Calculations on CoRh2 [P-3m1, no. 164] with r2SCAN yield a field gradient Vzz (Co) of -1.89 ×10²¹ V/m², a field gradient's asymmetry (Co) of 0.00, a quadrupole coupling size (Co) of 19.2 MHz, a highest NQR line (Co) of 4.11 MHz, a field gradient Vzz (Rh) of -1.29 ×10²¹ V/m² and a field gradient's asymmetry (Rh) of 0.00.

Calculations on Pd7CuSb2 [I4/mmm, no. 139] with r2SCAN yield a resistivity times mean free path along worst axis of 16.2 ×10⁻¹⁶ Ω m².

Calculations on Heusler Au2ZrIn with r2SCAN yield a mean Bader basin volume (Au) of 23.1 Å³, a mean Bader basin volume (Zr) of 14.0 Å³ and a mean Bader basin volume (In) of 17.4 Å³.

With r2SCAN, we obtain for CeIr2Ge2 [P4/nmm, no. 129] a reflectance (450 nm) of 47 %, a reflectance (550 nm) of 52 %, a reflectance (633 nm) of 51 % and a reflectance (650 nm) of 50 %.

Calculations on Fe2AlB2 [P4/mbm, no. 127] with r2SCAN yield a volume of 8.8 Å³/atom. In experiments on Fe2AlB2 (Cmmm), the volume is 9.28 Å³/atom (diffraction).

With r2SCAN, we obtain for Ti3Mo2In [P4/mmm, no. 123] an electrons per atom (filled shells, In 5p) of 2.5 and a band centre from the Fermi level (filled shells, In 5p) of -2.61 eV.

With r2SCAN, we obtain for CuZrTiSe4 [Imma, no. 74] a net moment of 0.14 μB/atom.

With r2SCAN, we obtain for Ca2NiRhSn4 [Amm2, no. 38] an electrons per atom (filled shells, Ni 3d) of 9.0, a band centre from the Fermi level (filled shells, Ni 3d) of -1.90 eV, an electrons per atom (filled shells, Rh 4d) of 8.6, a band centre from the Fermi level (filled shells, Rh 4d) of -2.55 eV, an electrons per atom (filled shells, Sn 5s) of 1.5 and a band centre from the Fermi level (filled shells, Sn 5s) of -7.64 eV.

Calculations on NpFeC2 [Amm2, no. 38] with r2SCAN yield a volume of 12.6 Å³/atom.

Calculations on CuMoSbO6 [P42nm] with r2SCAN+U yield an electrons per atom (filled shells, Cu 3d) of 9.2, a band centre from the valence band top (filled shells, Cu 3d) of -2.42 eV, an electrons per atom (filled shells, Mo 4d) of 3.5, a band centre from the valence band top (filled shells, Mo 4d) of -4.72 eV, an electrons per atom (filled shells, Sb 5s) of 0.7 and a band centre from the valence band top (filled shells, Sb 5s) of -9.38 eV.

Calculations on RbAgB2Br8 [R-3] with r2SCAN+rVV10 yield a band centre from the valence band top (filled shells, Br 4p) of -2.14 eV.

With r2SCAN, we obtain for Cr2TiSe4 [Cm] a site moments (Ti) of 0.82 μB.

With r2SCAN, we obtain for NaAg2IrCl6 [R-3] an electrons per atom (filled shells, Ag 4d) of 9.9, a band centre from the valence band top (filled shells, Ag 4d) of -1.94 eV, an electrons per atom (filled shells, Ir 5d) of 7.4, a band centre from the valence band top (filled shells, Ir 5d) of -2.28 eV, an electrons per atom (filled shells, Cl 3p) of 5.5 and a band centre from the valence band top (filled shells, Cl 3p) of -3.31 eV.

With r2SCAN, we obtain for SrCaPd4In2 [P-6m2] a unscreened plasma energy of free electrons of 5.70 eV, a least unscreened plasma energy over polarisations of 3.90 eV, a lowest plasmon of 9.84 eV, a plasmonic quality −ε1/ε2 at 633 nm of 0.32, a sunlight absorbed by an opaque piece of 32 % and a daylight through a 10 nm film of 43 %.

With r2SCAN, we obtain for LaAg5 [P6/mmm, no. 191] an elastic constant (C11) of 119 GPa, an elastic constant (C12) of 63.3 GPa, an elastic constant (C13) of 64.2 GPa, an elastic constant (C33) of 136 GPa and an elastic constant (C44) of 23.4 GPa.

With HSE06, we obtain for Cs2Hg3F8 [C2/m, no. 12] a computed least direct gap of 4.00 eV, a computed band gap with spin-orbit coupling of 3.69 eV and a computed least direct gap with spin-orbit coupling of 3.88 eV.

Calculations on YAuIn2 [Cmcm] with r2SCAN yield a volume of 22.9 Å³/atom.

Calculations on Ni2MnGeO6 [R3, no. 146] with r2SCAN+U yield a magnetisation of 0.12 T.

With r2SCAN+rVV10, we obtain for C6H18Cl2N2O2 [P-1, no. 2] a bulk over shear modulus of 2.60, a longitudinal sound speed of 4.32 km/s, a transverse sound speed of 2.18 km/s, a mean sound speed of 2.44 km/s, a Debye temperature of 356 K and a minimum lattice thermal conductivity of 1.2 W/(m K).

With r2SCAN+U, we obtain for Na2Mn(AsO4)(CO3) [P21/m, no. 11] a site moments (Mn) of 3.42 μB.

Calculations on C16H12F3NO3 [P-1, no. 2] with r2SCAN+rVV10 yield a volume of 9.6 Å³/atom.

Calculations on TlCoCl3 [Pbca, no. 61] with r2SCAN+U yield a distance to the next valence band of its spin of 0.00 eV.

Calculations on La5Al [C2/m, no. 12] with r2SCAN yield a bulk modulus of 25 GPa.

Calculations on C22H36N4O12 [P-1, no. 2] with HSE06 yield a computed band gap of 4.24 eV.

Calculations on MnPd3Pt4 [C2/m, no. 12] with r2SCAN yield a mean Bader basin volume (Mn) of 10.3 Å³, a mean Bader basin volume (Pd) of 14.6 Å³ and a mean Bader basin volume (Pt) of 16.5 Å³.

With r2SCAN+U, we obtain for Fe6O5F7 [C2, no. 5] an energy above hull of 34 meV/atom and a density of 4.51 g/cm³.

Calculations on Mg2AgGa5 [I4/mmm] with r2SCAN yield a permittivity at 633 nm (ε1) of -38 and a permittivity at 633 nm (ε2) of 21.

With r2SCAN, we obtain for the 193Ir Mössbauer spectrum of Sr2IrPt3As4 [P-4m2] an isomer shift against Ir metal (Ir) of -1.05 mm/s.

With r2SCAN, we obtain for Y4Ni2InGe4 [C2/m, no. 12] a reflectance (450 nm) of 47 %, a reflectance (550 nm) of 51 %, a reflectance (633 nm) of 51 % and a reflectance (650 nm) of 51 %.

Calculations on SrPd2GaAl [P4/nmm] with r2SCAN yield a states at the Fermi level of 0.46 per eV per atom.

With r2SCAN+SOC, we obtain for C3H5N13O2 [C2/c] a valence spin splitting of 0.00 meV, a valence spin splitting coefficient α of 0.00 eV Å, a conduction spin splitting of 0.00 meV and a conduction spin splitting coefficient α of 0.00 eV Å.

Calculations on PbLaPaO2 [I4mm, no. 107] with r2SCAN yield a colour CIELAB (L*) of 69, a colour CIELAB (a*) of -3, a colour CIELAB (b*) of -1 and a colour CIELAB (C*) of 3.